Calculated properties

| Formula | Space group | Case | measured | Functional | Remark | Result |
|---|---|---|---|---|---|---|
| SnGeTe₂ | Cm, no. 8 | +1.2% shear strain between [001] and [010] | - | MACE-MPA-0 (machine-learned potential) | - | strain energy 0.289 meV atom⁻¹; shear stress τ 0.248 GPa |
| PNbS₄ | I4̄, no. 82 | +2% biaxial strain in the (001) plane | - | GGA-PBEsol | - | strain energy 0.565 meV atom⁻¹; mean in-plane stress σ∥ (positive = tensile) 0.179 GPa |
| HfZrPdP | P21/m | - | - | MACE-MPA-0 (machine-learned potential) | - | V/N 17.6 Å³/atom |
| Ru3RhAl4 | Im-3m | - | - | r²SCAN | - | ΔEf -0.85 eV atom⁻¹ |
| InGa3N2As2 | Pm | +2.25% biaxial strain in the (001) plane | - | GGA-PBEsol | - | electronic DOS in a window of about ±0.2 eV centered on the Fermi energy 0.106 states/eV per atom; strain energy 9.555 meV atom⁻¹; mean in-plane stress σ∥ (positive = tensile) 3.877 GPa |
| PbHfN2 | P3m1 | on the lattice of PbTiN2 | - | PBE+D3(BJ) | - | average nearest-neighbor distance ⟨dNN⟩ 2.087 Å; average distance from the Hf site to its 4 nearest neighbors 2.022 Å |
| TiSnS₄ | I4̄, no. 82 | +3% uniaxial strain along [001], other dimensions held | - | LDA | doubtful | static k value 13.5 |
| MoSe₂ | - | two-dimensional crystal, on the lattice of MoS2 | - | PBE0@PBE | - | EA 3.16 eV |
| CoPtNi₂ | P2/m, no. 10 | - | - | EAM (force field) | - | bulk modulus K 201 GPa |
| Mg3SbBi | P3m1 | -0.8% biaxial strain in the (0001) plane | - | MACE-MPA-0 (machine-learned potential) | - | V/N 27.7 Å³/atom |
| Ga₃AlPSb₃ | P3m1, no. 156 | - | - | WC | - | electronic DOS in a window of about ±0.2 eV centered on the Fermi energy 0.060 states/eV per atom |
| Mg₄HfSnO₈ | C2/m, no. 12 | - | - | MACE-MPA-0 (machine-learned potential) | - | ΔEf -2.79 eV atom⁻¹ |
| rocksalt NiO | - | - | volume 9.08 Å³/atom (diffraction) | LDA | doubtful | V/N 8.3 Å³/atom |
| Zn3SSeTe | P3m1 | +0.75% biaxial strain in the (0001) plane | - | Stillinger-Weber (force field) | - | strain energy 1.579 meV atom⁻¹; mean in-plane stress σ∥ (positive = tensile) 1.377 GPa |
| Ti2TaMo3 | Cmmm | -1% biaxial strain in the (001) plane | - | EAM (force field) | - | strain energy 3.715 meV atom⁻¹; mean in-plane stress σ∥ (positive = tensile) -3.665 GPa |
| CaSrZr₂O₆ | P4/mmm, no. 123 | - | - | GGA-PBEsol | - | ΔEf -3.30 eV atom⁻¹ |
| LiInSe₂ | P4̄m2, no. 115 | - | - | MACE-MPA-0+D3(BJ) (machine-learned potential) | - | bulk modulus K 38 GPa |
| Hg₃Zn₃SeTe₅ | P3m1, no. 156 | - | - | Stillinger-Weber (force field) | - | Voigt–Reuss–Hill shear modulus 17.38 GPa; E_VRH 46.60 GPa; single-crystal elastic constant C11 72.68 GPa; single-crystal elastic constant C12 37.92 GPa; single-crystal elastic constant C13 35.01 GPa; single-crystal elastic constant C33 77.54 GPa |
| FeNiO₂ | P4/mmm, no. 123 | -0.75% biaxial strain in the (001) plane | - | r2SCAN+rVV10 | - | electronic DOS in a window of about ±0.2 eV centered on the Fermi energy 0.632 states/eV per atom; average Fermi velocity 1.470 10⁵ m/s; spin polarization around the Fermi energy -99.98 %; maximum local spin moment 3.785 μ_B |
| TlAlAs₂ | P4/mmm, no. 123 | - | - | GGA-PBEsol | - | theoretical E_gap 0.00 eV |
| In6Ga2Te7S | Amm2 | at 3 GPa | - | TPSS | - | V/N 27.3 Å³/atom |
| HfZrSiGeTe₈ | - | two-dimensional crystal, +1% uniaxial strain along a shortest lattice vector | - | HSE06@PBE | - | theoretical direct gap Eg,dir 1.394 eV |
| In4Te2SeS | P3m1 | P3m1 order with 12% unlike pairs | - | PET-MAD-S 1.6+D3(BJ) (machine-learned potential) | - | E − E(P3m1 order, 25% unlike pairs) 2.228 meV atom⁻¹ |
| InGaAl₂N₄ | Cm, no. 8 | -1.2% uniaxial strain along [010] | - | GGA-PBEsol | without LO-TO splitting | maximum zone-center phonon frequency (no LO-TO splitting) 722 cm⁻¹ |